{"compound": "rhombohedral Ag4GeSb3Te8", "space_group": "R-3m, rhombohedral", "system": "P substitutional on Te (PTe) (next to 3 Ag and 3 Sb), site fraction 1/16", "method": "r2SCAN", "a-axis lattice constant [Å]": 8.497, "c-axis lattice parameter [Å]": 20.77, "average of the 6 shortest interatomic distances from the doping site [Å]": 2.762, "change in average atomic volume [%]": -1.877}
{"compound": "Ga6AlP2As5", "space_group": "Cm", "system": "Zn substituting for Ga (site 6 of 6), 1 in 12", "method": "r2SCAN", "a-axis lattice constant [Å]": 17.37, "length of lattice vector b [Å]": 3.933, "c-axis lattice parameter [Å]": 9.720, "average of the 4 shortest interatomic distances from the doping site [Å]": 2.432, "change in average atomic volume [%]": -0.190}
{"compound": "trigonal HfNb7C6Si2", "space_group": "P3m1, trigonal", "system": "P substitutional on C (PC) (site 2 of 6), x_P = 4.17%", "method": "r2SCAN", "a-axis lattice constant [Å]": 3.212, "c-axis lattice parameter [Å]": 23.12, "average of the 6 shortest interatomic distances from the doping site [Å]": 2.436, "change in average atomic volume [%]": 1.353}
{"compound": "rhombohedral La2RuZn3", "space_group": "R-3m, rhombohedral", "method": "r2SCAN", "a-axis lattice constant [Å]": 5.416, "c-axis lattice parameter [Å]": 14.03}
{"compound": "monoclinic Cd2ZnTe3", "space_group": "C2, monoclinic", "system": "Bi substitutional on Cd (BiCd) (site 1 of 3), x_Bi = 12.5%", "method": "r2SCAN", "a-axis lattice constant [Å]": 14.49, "length of lattice vector b [Å]": 6.392, "c-axis lattice parameter [Å]": 9.237, "average of the 4 shortest interatomic distances from the doping site [Å]": 3.115, "change in average atomic volume [%]": 2.199}
{"compound": "YScPt2", "space_group": "Fm-3m", "system": "Hf substituting for Sc, 1 in 8", "method": "r2SCAN", "a-axis lattice constant [Å]": 6.787, "average of the 8 shortest interatomic distances from the doping site [Å]": 2.844, "change in average atomic volume [%]": 0.349}
{"compound": "trigonal W2Mo3AlN6", "space_group": "P3m1, trigonal", "method": "r2SCAN", "a-axis lattice constant [Å]": 2.958, "c-axis lattice parameter [Å]": 18.23}
{"compound": "rhombohedral Ti2InS", "space_group": "R-3m, rhombohedral", "method": "r2SCAN", "a-axis lattice constant [Å]": 3.398, "c-axis lattice parameter [Å]": 21.33}
{"compound": "hexagonal Sc6OsTe2", "space_group": "P-62m, hexagonal", "method": "r2SCAN", "a-axis lattice constant [Å]": 7.712, "c-axis lattice parameter [Å]": 3.883, "experimental value": "a = 7.66 Å (polycrystal, 295 K, powder X-ray diffraction)"}
{"compound": "hexagonal Ti2Cu3Si", "space_group": "P6_3/mmc, hexagonal", "method": "PBEsol", "a-axis lattice constant [Å]": 4.843, "c-axis lattice parameter [Å]": 7.706, "density [g/cm3]": 6.673, "mean nearest-neighbour distance [Å]": 2.504, "minimum atomic pair distance r_min [Å]": 2.378}
{"compound": "tetragonal Ti2NbSi2", "space_group": "P4/mbm, tetragonal", "method": "r2SCAN", "a-axis lattice constant [Å]": 6.701, "c-axis lattice parameter [Å]": 3.416}
{"compound": "Ta2NbAl2", "system": "slab cut parallel to the (100) plane, thickness: approx. 14 Å, indexing: ordered cell", "method": "PBEsol", "a-axis lattice constant [Å]": 3.467, "length of lattice vector b [Å]": 6.931, "mean nearest-neighbour distance [Å]": 2.597, "separation of the outermost nuclei along the surface normal [Å]": 12.66}